Calculated properties

Calculations on BaTl2Cr2O8 in R-3m, No. 166 with DFT-r2SCAN yield a lattice parameter along the a axis of 5.758 Å and a lattice constant c of 22.20 Å.
Calculations on the (110) surface of TaNi2Al in Fm-3m (12.6 Å film) with HSEsol+SOC (remark: doubtful: it includes the strain energy of another functional's geometry) yield a surface energy σ of 2.39 J/m².
With OFR2, we obtain for YB2C2 in I4/mcm, No. 140 (remark: doubtful: it includes the strain energy of another functional's geometry) a formation energy from the elements of -0.52 eV/atom.
Calculations on a sheet of PtSSe in R-3m (1 layer) with HSE06+D3 (remark: doubtful) yield an E_vac − E_CBM of 3.84 eV.
With DFT-PBEsol, we obtain for neutral B at an interstitial site (B_i) in TaNbW4Mo2 in P-4m2, No. 115 (vs. pure elements, 32 atoms/cell) an E_form of 1.87 eV.
Calculations on A15 V3Pd in Pm-3n, No. 223 with SevenNet-0 (machine-learned potential) yield an elastic stiffness coefficient c11 of 193.9 GPa, an elastic stiffness coefficient c12 of 214.2 GPa and an elastic stiffness coefficient c44 of 46.04 GPa.
With DFT-r2SCAN, we obtain for a substitutional Zn impurity at the Si site (Zn_Si) (site 2 of 3) in La2TiIr3Si4 in C222, No. 21 (1 of 12 replaced) a substitution energy of 1.17 eV.
Calculations on LiInSi2O6 in C2/c with DFT-PBEsol yield a calculated E_gap of 3.77 eV.
With DFT-HSE06, we obtain for a substitutional Sr impurity at the Ba site (Sr_Ba) in BaZnIn4 in P21/m, No. 11 (1 of 4 replaced) a density of states within about 0.4 eV of the Fermi energy of 0.359 states/eV per atom.
Calculations on Hf2ZrSiC4 in P3m1 with PET-OMat-S (machine-learned potential) yield an elastic stiffness coefficient c44 of 49.30 GPa, a νH of 0.362, a polycrystalline longitudinal sound velocity of 5.375 km/s, a S-wave velocity of the polycrystalline material of 2.501 km/s and a Debye temperature derived from elastic moduli of 341.8 K.
Calculations on TiRu2Pt2Al3 in P4mm with DFT-PBEsol yield a bulk modulus K of 215 GPa.
Calculations on the (001) surface of Sc2GaSn3 in I41/amd (15.1 Å film) with HISS (remark: doubtful: it includes the strain energy of another functional's geometry) yield a surface energy σ of 0.96 J/m².
With DFT-PBEsol, we obtain for the (110) face of full-Heusler MnCu2In (8.6 Å thick layer) a calculated E_gap of 0.00 eV.
Calculations on GeSi6C6Sn in Cm, No. 8 with DFT-HSE06 yield a density of states within about 0.4 eV of the Fermi energy of 0.062 states/eV per atom.
With DFT-PBEsol, we obtain for a neutral B interstitial in PdCuSn4 in Fmmm (24-atom cell) a density of states within about 0.4 eV of the Fermi energy of 0.414 states/eV per atom.
Calculations on AgCuNiSn in P21/m, No. 11 with optPBE-vdW yield a density of states within about 0.4 eV of the Fermi energy of 0.384 states/eV per atom.
Calculations on the (001) surface of K2TeBr4I2 in C2/m (6.4 Å film) with DFT-HSE06 yield a calculated E_gap of 2.74 eV.
Calculations on BaIn2O4 in P21/m, No. 11 with DSH yield a calculated E_gap of 4.88 eV. Experimentally, BaIn2O4 (monoclinic, P21/c) has a band gap of 2.8 eV (powder, diffuse reflectance).
Calculations on Ca2RuIrSn4 in Pm, No. 6 with DFT-HSE06 yield a calculated E_gap of 0.00 eV.
Calculations on the (11-20) face of Ga3BN2P2 in P3m1, No. 156 (5.0 Å thick layer) with DFT-PBEsol yield an ionization potential of 5.41 eV.
Calculations on the (11-20) face of YMn2Si in R3m, No. 160 (7.7 Å thick layer) with PBEsol+DMFT yield a largest lasting magnetic moment of any d shell in the paramagnetic regime of 2.472 Bohr magnetons and a max. instantaneous d moment of 2.949 Bohr magnetons.
With MACE-MPA-0 (machine-learned potential), we obtain for ZnHgSe2 in Cm a Voigt–Reuss–Hill shear modulus of 16.71 GPa, an E_VRH of 44.80 GPa, a highest phonon frequency at q = 0 for the cell used in the calculation of 191.5 cm⁻¹, a ZnSe–HgSe mixing energy (P63mc endmembers as reference) of 22.93 meV per atom, a νH of 0.340 and a polycrystalline longitudinal sound velocity of 3.263 km/s.
With DFT-r2SCAN, we obtain for NbRu2RhAl2 in P4mm, No. 99 a lattice parameter along the a axis of 3.060 Å and a lattice constant c of 9.103 Å.
With PBEsol+U, we obtain for the (010) face of Ga2MnWO8 in Cmmm, No. 65 (10.0 Å thick layer) a magnetization M of 0.25 μ_B/atom.
With r2SCAN+rVV10, we obtain for a neutral monovacancy (V_Si) (site 3 of 7) in Si (silicon) in P2221, No. 17 (vs. pure elements, 72 atoms/cell) an E_form of 3.85 eV.
With PET-OMat-S (machine-learned potential), we obtain for the (110) face of MgAu2Bi in P4/mmm, No. 123 (7.3 Å thick layer) a surface energy σ of 0.51 J/m².
With MS-B86bl, we obtain for MgNiSi in Pnma (remark: doubtful: it includes the strain energy of another functional's geometry) a formation energy from the elements of -0.39 eV/atom.
Calculations on neutral H at an interstitial site (H_i) in Sc6ZnBi2 in P-62m, No. 189 (supercell size: 27 atoms) with r2SCAN+SOC yield a density of states within about 0.4 eV of the Fermi energy of 1.084 states/eV per atom.
Calculations on a neutral Si vacancy (10-fold site) in CoNi3Ge2Si2 in Amm2 (32-atom cell) with GAM yield a density of states within about 0.4 eV of the Fermi energy of 0.465 states/eV per atom.
Calculations on a substitutional Ti impurity at the W site (Ti_W) in tetragonal tungsten trioxide in P4/ncc, No. 130 (1 of 8 replaced) with DFT-HSE06 (remark: doubtful: it includes the strain energy of another functional's geometry) yield a substitution energy of 2.89 eV.
With SCAN+rVV10, we obtain for a substitutional vanadium impurity at the Ge site in orthorhombic zinc germanium nitride in Pna21, No. 33 (1 of 8 replaced) a calculated largest energy gap near the Fermi level of 1.615 eV and a calculated ε(lowest unoccupied) − ε(highest occupied) of 0.768 eV. When undoped ZnGeN2 (beta-NaFeO2-type orthorhombic, Pna21) is measured, the band gap is 3.4 eV (powder, UV-vis diffuse reflectance).
With MACE-MPA-0 (machine-learned potential), we obtain for HfNb2Ga3 in P2/m an atomic volume of 17.2 A^3/atom.